Calculated properties

1. monoclinic HfZrO₄ (hafnium zirconium oxide) (P2/c, #13): SevenNet-l3i5+D3(BJ) (machine-learned potential) cell volume per atom 14.3 Å³ per atom
2. cubic Ni₃HgC (nickel mercury carbide) (Pm3̄m, #221): PBE density of electronic states g(E) within roughly 0.2 eV on either side of the Fermi level 0.813 states/eV per atom, GH 58.14 GPa, modulus of elasticity (Hill average) 158.3 GPa, elastic stiffness constant C11 299.9 GPa, elastic stiffness constant C12 135.2 GPa, elastic stiffness constant C44 45.92 GPa
3. 2H-SiC: LAK computed lowest direct bandgap 4.933 eV; vs experimental value: SiC (cubic, F-43m): smallest direct gap 6.0 eV (300 K)
4. cinnabar-type CdTe, (101̄0) plane strained biaxially by +1.5%: PBE strain energy per atom 2.642 meV/atom, mean in-plane stress σ∥ (positive = tensile) 0.928 GPa
5. monoclinic GeSiAs₂O (Cc, #9), (100) plane strained biaxially by -1.2%: PBEsol computed lowest direct bandgap 0.887 eV
6. trigonal ZnCdSSe (P3m1, #156): LDA lattice constant a 4.002 Å, length of lattice vector c 19.77 Å, D_calc 5.246 g/cm³, ⟨dNN⟩ 2.402 Å, shortest bond length from Zn to its first coordination sphere 2.294 Å, first-shell Zn bond distance (max.) 2.440 Å
7. Y3TlP4 (Pm-3m): PBEsol E_f -1.09 eV/atom
8. NiAs-type FeSe: PBE+D2 cell volume per atom 15.3 Å³ per atom; vs experimental value: volume 17.02 Å³/atom (diffraction)
9. cubic GeSe: PBEsol longitudinal sound speed in the polycrystalline material 4.761 km/s, transverse sound velocity vt of the polycrystalline aggregate 2.910 km/s, Debye temperature from elastic constants 344.0 K
10. tetragonal intermetallic Ni₂PtCuAl₂ (P4̄m2, #115): LDA density of electronic states g(E) within roughly 0.2 eV on either side of the Fermi level 0.601 states/eV per atom
11. Mg2ZrGeN4 (Cm): optB88-vdW computed lowest direct bandgap 0.175 eV
12. delta-GaSe: HSE06@PBE computed band gap 1.69 eV; vs experimental value: GaSe (P63mc): band gap 3.0 eV (film, 2 layers, 77 K, scanning tunnelling spectroscopy)